Computed values

[DFT-HSE06] LaRh2SbAs (P4/nmm), (100) surface, 8.8 Å film (remark: doubtful: it includes the strain energy of another functional's geometry): specific surface energy = 1.11 J m-2
[r2SCAN+D3(BJ)] Al3Cu2Rh (P-3m1, #164), neutral nitrogen interstitial, 36-atom cell: D(E) averaged from about 0.4 eV below to about 0.4 eV above EF = 0.253 states/eV per atom
[DFT-r2SCAN] FeK2GeTe4 (I-42m, #121), copper incorporated on the iron sublattice, 1 in 4: total magnetization of the cell = 13 μ_B, largest atomic spin magnetic moment = 3.572 μ_B
[DFT-HSE06] Si4CGe3 (Cm, #8): heat of formation = 0.26 eV/atom
[BEEF-vdW] Ti4CoAl3 (Cm): D(E) averaged from about 0.4 eV below to about 0.4 eV above EF = 0.989 states/eV per atom
[MS-B86bl] AlNiPt2Co2 (C2/m, #12): calculated energy band gap = 0.00 eV
[PET-MAD-S 1.6 (machine-learned potential)] (0 1 0)-oriented Nb11Hf surface (Cmmm, #65), 13.9 Å film: specific surface energy = 2.19 J m-2
[DFT-HSE06] Ga2SnTe (I-42d), (110) surface, 6.5 Å film (remark: doubtful: it includes the strain energy of another functional's geometry): specific surface energy = 0.48 J m-2
[PET-OMat-S (machine-learned potential)] Ga2In2Ca (I4/mmm, #139) (remark: without LO-TO splitting): highest optical phonon frequency at Γ = 224 cm-1
[r2SCAN+rVV10] (0 0 1)-oriented CoSc4Sb surface (C2/c, #15), 12.6 Å film: vacuum work function = 3.28 eV
[DFT-PBEsol] Pd2PtFe3 (Pmmm, #47): average volume per atom = 13.3 A^3/atom
[PET-OMat-S (machine-learned potential)] W2CoNi2Si4 (Imm2): B0 = 180 GPa
[MACE-MPA-0 (machine-learned potential)] Zn3Hf3N (Fd-3m, #227), gallium incorporated on the zinc sublattice (12-fold site), 1 in 12: energy of substitution = -0.38 eV
[DFT-r2SCAN] silver orthothiophosphate (Pmn21, #31), niobium incorporated on the silver sublattice (site 1 of 2), 1 in 12: calculated largest spacing between adjacent energy levels near the Fermi level = 0.726 eV, calculated energy gap between occupied and unoccupied states = 0.726 eV; vs lab value: undoped Ag3PS4 (Pmn21): band gap = 2.43 eV (powder, diffuse reflectance)
[HSEsol] MoW2S4Te2, neutral tellurium-on-sulfur antisite defect (site 4 of 4) in a sheet, 27-atom cell: calculated largest spacing between adjacent energy levels near the Fermi level = 1.944 eV, calculated energy gap between occupied and unoccupied states = 1.944 eV
[PET-OMat-S+D3(BJ) (machine-learned potential)] Sn3HfS3Se5 (P3m1, #156), arsenic incorporated on the sulfur sublattice (site 3 of 3), 1 in 9: energy of substitution = 1.50 eV
[DFT-HSE06] (1 0 1)-oriented Ti5GeSb2 surface (I4/mcm, #140), 4.6 Å film: calculated energy band gap = 0.00 eV
[DFT-r2SCAN] Al3AuRu2, (110)-oriented film, about 11 Å thick (on the ordered crystal's own axes), with Ga for the outermost Al: D(E) averaged from about 0.2 eV below to about 0.2 eV above EF = 0.303 states/eV per atom
[rVV10] CrInS3 (Cmc21, #36), two-dimensional crystal, 1 layer: conduction band minimum below the vacuum level = 4.96 eV
[DFT-PBEsol] (1 1 0)-oriented L10 HgPt surface, 12.6 Å film: vacuum work function = 4.82 eV
[DFT-HSE06] Zn3CdMgO5 (Cm, #8), neutral cadmium-on-zinc antisite defect (site 3 of 3), 30-atom cell, from the pure elements (remark: doubtful: it includes the strain energy of another functional's geometry): formation enthalpy = 1.29 eV
[DFT-PBEsol] BaO3 (Aea2): heat of formation = -1.44 eV/atom
[DFT-HSE06] (11-20)-oriented AlZnCuCa surface (R3m, #160), 6.4 Å film (remark: doubtful: it includes the strain energy of another functional's geometry): specific surface energy = 1.05 J m-2
[DFT-PBEsol] AuYO2 (R-3m, #166), neutral yttrium interstitial, 28-atom cell: calculated largest spacing between adjacent energy levels near the Fermi level = 0.446 eV, calculated energy gap between occupied and unoccupied states = 0.000 eV
[r2SCAN+rVV10] Pt2CuAl (Pmmm), Li substituting for Cu, 1 in 8: energy of substitution = -0.86 eV
[DFT-r2SCAN] AlCr4Te8 (F-43m, #216): D(E) averaged from about 0.4 eV below to about 0.4 eV above EF = 0.311 states/eV per atom, spin polarization near EF = 40.34 %, largest atomic spin magnetic moment = 3.254 μ_B
[MACE-MPA-0 (machine-learned potential)] Al4RhIr3 (I4/mmm, #139), lead incorporated on the aluminum sublattice, 1 in 16: energy of substitution = 4.32 eV
[HSEsol] (11-20)-oriented La2SbSe surface (R-3m, #166), 11.1 Å film: vacuum work function = 2.91 eV
[DFT-PBEsol] Ba2SnSiS6 (C2) (remark: doubtful: the cell and its end members may not have kept one structure): mixing enthalpy with respect to C2/m BaSiS3 and C2/m BaSnS3 = 19.33 meV atom⁻¹
[MS-B86bl] Al3IrMg2 (R-3m, #166), gold incorporated on the iridium sublattice, 1 in 8: D(E) averaged from about 0.4 eV below to about 0.4 eV above EF = 0.364 states/eV per atom
[DFT-PBEsol] AlFeSc (Amm2, #38), neutral scandium vacancy (next to 5 Al, 7 Fe and 4 Sc), 36-atom cell: D(E) averaged from about 0.4 eV below to about 0.4 eV above EF = 0.841 states/eV per atom, spin polarization near EF = -15.55 %, total magnetization of the cell = 14.82 μ_B, largest atomic spin magnetic moment = 1.692 μ_B
[DFT-r2SCAN] InHf3P (Cmcm, #63): heat of formation = -0.68 eV/atom